Simulation summary

orthorhombic GeTe (Pnma, orthorhombic) | r2SCAN+D4 | volume: 28.7 A^3/atom [lab value: GeTe (Fm-3m): volume = 27.16 Å³/atom (diffraction)]
Hg2Ni3PdS6 (P-3m1) | r2SCAN+rVV10 | volume: 17.3 A^3/atom
tetragonal CrTi$_{2}$O$_{6}$ (P4$_{2}$/mnm, tetragonal) | r2SCAN+U | ΔH$_{f}$: -2.84 eV atom⁻¹
monoclinic K$_{2}$CdAu$_{2}$(CN)$_{6}$ (C2/m, monoclinic) | r2SCAN meta-GGA | ρ: 3.60 g/cc | formation energy with respect to competing phases: 282 meV per atom | E$_{coh}$ per atom: 4.87 eV atom⁻¹
C-type AlP$_{3}$O$_{9}$ | r2SCAN+rVV10 | min. optical phonon freq. (Γ point): 62 1/cm | highest phonon frequency at Γ with the non-analytical term correction: 1358 1/cm
LiIrSn4 (I4/mcm) | GGA-PBE | volume: 21.4 A^3/atom [lab value: volume = 20.35 Å³/atom (diffraction)]
monoclinic MnPO$_{4}$ (C2/c, monoclinic) | r2SCAN meta-GGA | theoretical direct band gap: 1.17 eV
La2CoMnO6 (P21/c) | r2SCAN+U fit to orders, mean field | T$_{C}$^MFA (total-energy mapping): 358 K
tetragonal Ba$_{2}$OTe (P4/nmm, tetragonal) | DD-r2SCANH with spin-orbit coupling | smallest vertical gap relative to the band gap E$_{g}$, both from DD-r2SCANH: 0.00 eV
monoclinic C$_{2}$HN$_{3}$Cl$_{4}$ (P2$_{1}$/m, monoclinic) | r2SCAN+D3 | net magnetization: 0.00 μB/atom
Cs4Fe4O7F2 (P-3) | GGA-PBE | volume: 21.9 A^3/atom
monoclinic Ba$_{2}$CoO$_{4}$ (P2$_{1}$/c, monoclinic) | r2SCAN+U | maximum local magnetic moment: 2.94 μB | magnetisation μ$_{0M}$: 0.00 T | energy of the lowest non-ferromagnetic order relative to the ferromagnetic state: -9 meV per magnetic atom [lab value: ordered moment = 2.69 μB (monoclinic, single crystal, for Co, 5 K, single-crystal neutron diffraction)]
hexagonal SmCsO2 (P63/mmc) | HSE06 hybrid DFT (remark: 4f levels left out) | theoretical bandgap: 4.21 eV
tetragonal LaAuO (P4/nmm, tetragonal) | HSE06 hybrid DFT | theoretical bandgap: 0.33 eV
rhombohedral CrMn$_{5}$AlGe (R3m, rhombohedral) | r2SCAN meta-GGA | volume: 14.5 A^3/atom
K2AuSb (Cmcm), share: 35 | HSE06 with 35% exact exchange | HSE06 bandgap (35% HF exchange): 1.68 eV